DFT results

PET-OMAD-S (machine-learned potential) predicts that B3 MgTe (+2% uniaxial strain parallel to [110]) has a mean lattice thermal conductivity at 300 K of 10.27 W/(m K) and a mean lattice thermal conductivity at 300 K with a single isotope of each element of 10.61 W/(m K).
SOGGA predicts that monoclinic Mg$_{2}$Sn$_{2}$P$_{3}$As [No. 5] (remark: doubtful) has a static dielectric constant of 12.5.
DFT-PBEsol gives Fr2AgBiCl6 [Fm-3m] a Poisson's ratio (Hill average) of 0.346, a longitudinal speed of sound in a polycrystal of 2.880 km/s, a transverse speed of sound in a polycrystal of 1.399 km/s and an elastic Debye temperature of 149.4 K.
DFT-PBEsol predicts that trigonal Y$_{3}$PTe$_{2}$ [No. 164] has an elastic constant C33 of 103.0 GPa, an elastic constant C44 of 60.50 GPa, a Drude plasma energy (mean over directions) of 3.957 eV, a Drude plasma energy (in the basal plane) of 4.097 eV, a Drude plasma energy (along c) of 3.662 eV and a resistivity times mean free path, ρλ (mean over directions) of 19.76 10⁻¹⁶ Ω m².
DFT-PBEsol gives orthorhombic VW [No. 38] (fixed TiW cell) a computed band gap of 0.00 eV.
DFT-PBEsol gives orthorhombic Au$_{2}$GeSSe$_{2}$ [No. 36] a computed band gap of 0.53 eV.
DFT-r2SCAN predicts that tetragonal Pt$_{3}$Cu [No. 139] has a resistivity from phonons at 300 K (in the basal plane) of 21.10 μΩ cm, a resistivity from phonons at 300 K (along c) of 32.64 μΩ cm, an electron-phonon coupling constant λ of 0.571 and an electrons' mean free path at 300 K of 5.066 nm.
SevenNet-0 (machine-learned potential) predicts that tetragonal Cu$_{2}$InO$_{4}$ [No. 88] has a formation energy of -0.93 eV per atom.
DFT-r2SCAN predicts that monoclinic NbV$_{3}$Au$_{4}$Al$_{4}$ [No. 12] (remark: not the ground state) has a volume of 16.1 Å³ per atom.
DFT-r2SCAN gives rhombohedral CdHfO$_{3}$ [No. 148] a lowest optical phonon at the zone centre (negative if imaginary) of 105.9 cm⁻¹, a mean electronic relative permittivity of 4.290, a long-wavelength refractive index (mean over directions) of 2.071 and a birefringence (extraordinary less ordinary index) of -0.082.
DFT-r2SCAN predicts that ZnTiTeO6 [P312] has a volume of 11.1 Å³ per atom.
r2SCAN+D3(BJ) predicts that rhombohedral SiSTe [No. 166] (biaxial ε$_{∥}$ = +1.5%, (0001) plane) (remark: without LO-TO splitting) has a highest zone-center phonon of 425 cm⁻¹.
DFT-r2SCAN gives triclinic Ca$_{2}$Mg$_{4}$SSe$_{5}$ [No. 2] a mean distance from Ca to its 6 nearest neighbours of 2.871 Å.
vdW-DF3-opt1 predicts that orthorhombic Ca$_{2}$SnO$_{4}$ [No. 55] has a computed smallest direct gap of 2.823 eV. Experimentally, it has a band gap of 5.05 eV.
DFT-PBEsol gives monoclinic CsKSn$_{2}$O$_{3}$ [No. 5] a hole mass (harmonic mean over directions) of 0.275 m_e, a shear modulus (Hill average) of 12.85 GPa, a Young's modulus (Hill average) of 32.18 GPa, a Poisson's ratio (Hill average) of 0.252 and a longitudinal speed of sound in a polycrystal of 2.887 km/s.
DFT-HSE06 predicts that orthorhombic CuAl$_{5}$ [No. 47] (remark: doubtful: it includes the strain energy of another functional's geometry) has a formation energy of -0.03 eV per atom.
DFT-PBEsol predicts that tetragonal Ru$_{2}$W$_{2}$CN [No. 119] has a lowest optical phonon at the zone centre (negative if imaginary) of -81.30 cm⁻¹.
r2SCAN+rVV10 gives tetragonal Hf$_{2}$ZnIn [No. 123] a volume of 19.2 Å³ per atom.
HSE06+D3 predicts that AlCl3 [R-3] (at 4.5 GPa) has a volume of 19.6 Å³ per atom. As measured, AlCl3 (C2/m) at ambient pressure has a volume of 22.09 Å³/atom (diffraction).
DFT-PBEsol gives trigonal Na$_{2}$LaAgI$_{6}$ [No. 164] an electron effective mass of 0.58 electron masses.
DFT-r2SCAN gives rhombohedral LuAuF$_{6}$ [No. 148] (remark: doubtful: it relaxed to a cell whose proportions differ from the given one's by over 8%) a volume of 15.8 Å³ per atom.
PET-OMat-S (machine-learned potential) gives cubic AcSCl [No. 216] (biaxial ε$_{∥}$ = -0.5%, (111) plane) a lowest optical phonon at the zone centre (negative if imaginary) of 143.8 cm⁻¹.
PET-MAD-S 1.6 (machine-learned potential) gives hexagonal AlAgZn [No. 187] (remark: without LO-TO splitting) a highest zone-center phonon of 187 cm⁻¹.
DFT-PBEsol predicts that Mg2Pb2SeSTe2 [Pm] has a formation energy of -0.74 eV per atom.